First-principles data

[WC] NiO (space group R-3m), biaxially strained by -2.4% in the (11-20) plane: calculated band gap = 0.81 eV; vs experiment: unstrained NiO (R-3m): band gap = 3.5 eV (4 K, optical reflectivity)
[GGA-PBEsol] GeSi4C5 (space group Cm): calculated band gap = 1.30 eV
[GGA-PBEsol] La2ZnSiO6 (space group P4/mmm): calculated band gap = 0.65 eV
[mBJ] SnSi3Ge4 (space group Amm2), +2.4% biaxial (010) strain at constant perpendicular cell length: calculated band gap = 0.29 eV
[SCAN] Mn2CoNi5 (space group Pmmm): calculated band gap = 0.00 eV
[r²SCAN] BaFeO3 (space group Pm-3m), +2.25% shear strain between [001] and [110]: calculated band gap = 0.00 eV
[HSE03] TaNbV2O10 (space group Pm), under uniaxial strain of +2% in the [010] direction: calculated band gap = 2.54 eV
[GGA-PBE] Ta2C (space group R-3m): calculated band gap = 0.00 eV; vs experiment: Ta2C (hexagonal L'3 type, P63/mmc): band gap = 0 eV (a metal, no gap)
[HSE06@PBE] Ge2NPO (space group Cc), biaxially strained by +2.4% in the (001) plane: calculated band gap = 3.13 eV
[HSE03] InAlO3 (space group R32): calculated band gap = 4.00 eV
[SCAN] HfNbAlC (space group P-3m1): calculated band gap = 0.00 eV
[GGA-PBEsol] SnGeSTe (space group R3m), -3.6% biaxial (0001) strain at constant perpendicular cell length: calculated band gap = 0.00 eV
[PBE+D3(BJ)] demicheleite-(Cl) (BiSCl), under uniaxial strain of -3% in the [010] direction: calculated band gap = 1.87 eV; vs experiment: unstrained BiSCl (SbSI type, Pnma): band gap = 1.89 eV
[LDA] PbZnSe2 (space group R3m): calculated band gap = 0.42 eV
[PW91] ZnZr2 (space group I4/mmm), on the lattice of AuZr2: calculated band gap = 0.00 eV
[HSE06@PBE] InAl2N3 (space group Cc): calculated band gap = 3.22 eV
[HSE06@PBE] Sb2SeTe2, nanosheet, in-plane ε_xx = ε_yy = +0.75%: calculated band gap = 1.13 eV
[GGA-PBE] Zr3GeO8 (space group I-42m), -1.6% biaxial strain in the (001) plane: calculated band gap = 4.17 eV
[HSE] antifluorite Mg2Pb, at p = 4 GPa: calculated band gap = 0.28 eV
[HSE06@PBE] Cd2SSe (space group Cm): calculated band gap = 1.69 eV
[HSE] MgGeZnO3 (space group P3m1): calculated band gap = 1.14 eV
[GGA-PBE] MoRuN (space group I-4m2), at p = 4 GPa: calculated band gap = 0.00 eV
[GGA-PBEsol] In5GaAs6 (space group P-4m2), on the lattice of In5GaSb6: calculated band gap = 0.00 eV
[r²SCAN+rVV10] HfZrS4 (space group P-3m1), biaxially strained by +1.6% in the (0001) plane: calculated band gap = 1.07 eV
[vdW-DF-cx] Pt4SSe4Te3 (space group Cm), biaxially strained by +2.4% in the (001) plane: calculated band gap = 0.00 eV
[HSE] ScAlO3 (space group R3c): calculated band gap = 6.61 eV
[GGA-PBE] WSSe (space group P-3m1): calculated band gap = 0.76 eV; vs experiment: WSSe (P3m1): optical gap = 1.84 eV (film, 1 layer, photoluminescence band centre)
[GGA-PBEsol] NaZnHI2 (space group Pmmm): calculated band gap = 0.41 eV
[HSEsol] cubic BaTiO3 (space group Pm-3m): calculated band gap = 3.11 eV; vs experiment: band gap = 3.41 eV (thermal gap from high-temperature equilibrium conductivity (above 600 C), conductivity minimum vs PO2)
[HSE] double perovskite Ba2FeMoO6 (space group Fm-3m) (remark: doubtful): calculated band gap = 0.00 eV
[PBEsol0] LiAlO2 (space group P3m1): calculated band gap = 4.25 eV
[HSE06@PBE] In2SeS (space group P-3m1): calculated band gap = 1.27 eV